PBEsol, Reuss's bound at 300 K gives Cd2Si2Sr (I4/mmm) a B_R (300 K, PBEsol) of 57 GPa.
r2SCAN+U gives CrF3In (I4/mcm) a maximum local magnetic moment of 3.09 Bohr magnetons, a saturation magnetization of 0.00 T and an energy gain of the FM state over the most stable alternative spin configuration of -4 meV per magnetic atom.
r2SCAN+rVV10 gives CeHgRbSe3 (Cmcm) a maximum local magnetic moment of 1.02 Bohr magnetons, a saturation magnetization of 0.00 T and an energy gain of the FM state over the most stable alternative spin configuration of -1 meV per magnetic atom.
PBE predicts that perovskite GaLuO3 (Pnma) has a net magnetic moment μ of 0.00 μB per atom.
r2SCAN+rVV10 gives CaSnF6 (R-3) a cell volume per atom of 15.0 Å³/atom.
r2SCAN predicts that BCoMn3Y (P6/mmm) has a ΔE_f of -0.18 eV/atom.
PBE predicts that LiSAF (LiSAF) has a net magnetic moment μ of 0.00 μB per atom.
r2SCAN gives HNi9 (I-4m2) a crystallographic density D_x of 8.98 g cm⁻³, a ΔE vs. competing phases of 45 meV/atom, a crystal binding energy relative to isolated atoms of 4.38 eV/atom and a density of states at the Fermi energy of 1.26 per eV per atom.
r2SCAN predicts that cerium oxychloride (P4/nmm) has a cell volume per atom of 19.1 Å³/atom. In the lab, it shows a volume of 19.08 Å³/atom (diffraction).
r2SCAN gives As2GeLi3Mn3 (P-62m) a maximum local magnetic moment of 3.83 Bohr magnetons, a saturation magnetization of 0.00 T, an unsigned degree of spin polarisation at E_F of 0.0 % and an energy gain of the FM state over the most stable alternative spin configuration of -143 meV per magnetic atom.
r2SCAN+U gives FeMo2O6 (P-421m) a maximum local magnetic moment of 3.95 Bohr magnetons, a saturation magnetization of 0.00 T and an energy gain of the FM state over the most stable alternative spin configuration of -75 meV per magnetic atom.
r2SCAN predicts that C2KO6Sc (R-3m) has a calculated bandgap of 3.64 eV.